- C54-TiSi2: PBEsol average volume per atom 13.8 Å^3/atom [experimental value: volume 14.14 Å³/atom (diffraction)]
- Pt2Rh2CuAl3 (space group Pmm2), 2 + 2 superlattice: r²SCAN average volume per atom 13.6 Å^3/atom
- iron aluminum silicide Fe4Al3Si (space group P4/mmm): MACE-MPA-0 (machine-learned potential) average volume per atom 11.3 Å^3/atom
- intermetallic Ti4Cu3Ni3 (space group Cmmm), 1 + 1 superlattice: MACE-MPA-0 (machine-learned potential) average volume per atom 13.5 Å^3/atom
- ZrSnSi2O8 (space group P2/c), 2 + 2 superlattice: r²SCAN average volume per atom 9.8 Å^3/atom
- intermetallic Mn2CoGa (space group F-43m): LAK (remark: doubtful: the run may have ended in a false, metastable or unconverged electronic or spin state) average volume per atom 13.5 Å^3/atom
- intermetallic TiCrMn (space group I4mm): r²SCAN average volume per atom 12.5 Å^3/atom
- Ga2Se2Te (space group I41md): r²SCAN average volume per atom 29.1 Å^3/atom [experimental value: volume 28.26 Å³/atom (diffraction)]
- Rb2K2ZnCdPbSn (space group Cm), 1 + 1 superlattice: r²SCAN average volume per atom 39.2 Å^3/atom
- Hf2Ru2SiGe (space group P-6m2), 1 + 1 superlattice: MS-B86bl average volume per atom 16.1 Å^3/atom
- tantalum vanadium silicide TaVSi4 (space group P4/nmm), 2 + 2 superlattice: rMS-RPBEl average volume per atom 13.7 Å^3/atom
- Cu2C2N2SeS (space group Pm), 3 + 3 superlattice: PET-OMAD-S (machine-learned potential) average volume per atom 17.8 Å^3/atom
- HfZrNi2Cu2Al2 (space group P3m1), 1 + 1 superlattice: PBEsol average volume per atom 14.5 Å^3/atom
- Cr2TiTe2Se2 (space group Cm), 1 + 1 superlattice: PET-OMat-S (machine-learned potential) average volume per atom 22.4 Å^3/atom
- MgIr2CoC (space group P4/mmm): r²SCAN (remark: doubtful) average volume per atom 12.8 Å^3/atom
- TiMoS2TeSe (space group P3m1), 1 + 1 superlattice: r2SCAN+rVV10 average volume per atom 21.1 Å^3/atom
- MgCdGe2P4 (space group R3m), 1 + 1 superlattice: r²SCAN average volume per atom 22.8 Å^3/atom
- T-YTaO4 (space group I41/a): r²SCAN average volume per atom 12.4 Å^3/atom [experimental value: YTaO4 (P2/c): volume 12.21 Å³/atom (diffraction)]
- chalcopyrite MgSiAs2: PET-OMat-S (machine-learned potential) average volume per atom 24.1 Å^3/atom
- USb2O6 (space group C2/m): rVV10 average volume per atom 15.3 Å^3/atom [experimental value: volume 14.96 Å³/atom (diffraction)]
- In2SeS (space group P4/nmm), 4 + 4 superlattice: MACE-MPA-0 (machine-learned potential) average volume per atom 24.6 Å^3/atom
- intermetallic NbCuNi (space group Imma), 1 + 1 superlattice: SevenNet-l3i5 (machine-learned potential) average volume per atom 13.5 Å^3/atom
- monoclinic YNbO4: MACE-MPA-0+D3(BJ) (machine-learned potential) average volume per atom 12.6 Å^3/atom [experimental value: volume 12.22 Å³/atom (diffraction)]
- Sr2SiGeO6 (space group P4/mmm), 1 + 1 superlattice: BEEF-vdW average volume per atom 10.8 Å^3/atom
- tantalum niobium arsenide TaNbAs4 (space group P2/c), 2 + 2 superlattice: MACE-MPA-0 (machine-learned potential) average volume per atom 18.2 Å^3/atom
- TaPtSe4 (space group P-3m1), 1 + 1 superlattice: BEEF-vdW (remark: doubtful: it relaxed to a cell whose proportions differ from the given one's by over 8%) average volume per atom 25.0 Å^3/atom
- KNaIn2As2 (space group P21/m), 2 + 2 superlattice: HSE06 average volume per atom 29.2 Å^3/atom
- NbMoS4 (space group R3m), 2 + 2 superlattice: r2SCAN+D3(BJ) average volume per atom 18.5 Å^3/atom
- MgLa2CN (space group Cmme), 2 + 2 superlattice: PET-OMAD-S (machine-learned potential) average volume per atom 20.2 Å^3/atom
- intermetallic TiV3 (space group P4/nmm): HSE06 average volume per atom 14.1 Å^3/atom
- TaWRu4In2 (space group R-3m), 2 + 2 superlattice: PBEsol average volume per atom 15.5 Å^3/atom
- RbCsKCu3P2 (space group R3m), 1 + 1 superlattice: HSE06 average volume per atom 26.8 Å^3/atom